DFT results

Calculations on SnCd$_{2}$Li$_{4}$GeS$_{8}$ (space group Pm) (pressurized to 1 GPa) with PBE0@PBE yield a calculated minimum direct band gap of 3.943 eV.
With r2SCAN, we obtain for a 2D sheet of tin diselenide a VBM depth below vacuum of 6.37 eV.
With SevenNet-0 (machine-learned potential), we obtain for monoclinic dicopper tin trisulfide (+1.2% (001) biaxial strain) a cell volume per atom of 20.7 Å3/atom. When unstrained Cu2SnS3 (Cc) is measured, the volume is 20.06 Å³/atom (293 K, diffraction).
Calculations on GaAl$_{2}$P$_{3}$ (space group Imm2) with PBE+D3(BJ) (remark: doubtful: it includes the strain energy of another functional's geometry) yield a formation enthalpy of -0.52 eV per atom.